Fe2MnNiB4 (space group #6) | PBE | mean density of states in a window of roughly ±0.2 eV centred on EF: 0.385 states/eV per atom | degree of spin polarisation around EF: -42.90 % | highest spin moment of any atom: 1.724 Bohr magnetons
B1 ScN | BLYP | cell volume per atom: 11.8 Å3/atom [experiment: volume = 10.94 Å³/atom (diffraction)]
Pt2Si3 (space group P63/mmc), +2.4% biaxial strain in the (0001) plane, other dimensions held | PBE (remark: without LO-TO splitting) | top zone-centre optical mode: 307 1/cm
ordered AlP0.5Sb0.5 (space group #166) | LDA | cell volume per atom: 18.9 Å3/atom
LuScAl2O6 (space group P21/c) | SevenNet-0+D3(BJ) (machine-learned potential) | cell volume per atom: 11.0 Å3/atom
Ba2BiSbS6 (space group #225) | PET-OMat-S (machine-learned potential) | softest optical mode frequency at q = 0 (negative if unstable): -105.7 1/cm
RuCoNi2Si8 (space group #99), (100) biaxial strain, ε = -1.5% | PBEsol | unit cell dimension c: 10.86 angstrom | mass per unit volume: 5.325 g/cm^3 | mean nearest-neighbour distance: 2.302 angstrom | minimum first-shell coordination distance d_min of Co: 2.252 angstrom | maximum distance from Co to its first-shell neighbors: 2.332 angstrom | strain perpendicular to the (100) plane: 1.425 %
Bi2Te2S (space group #166) | GW (G0W0 from PBE) | calculated band gap: 0.33 eV [experiment: band gap = 0.22 eV (polycrystal, from the Seebeck coefficient against temperature)]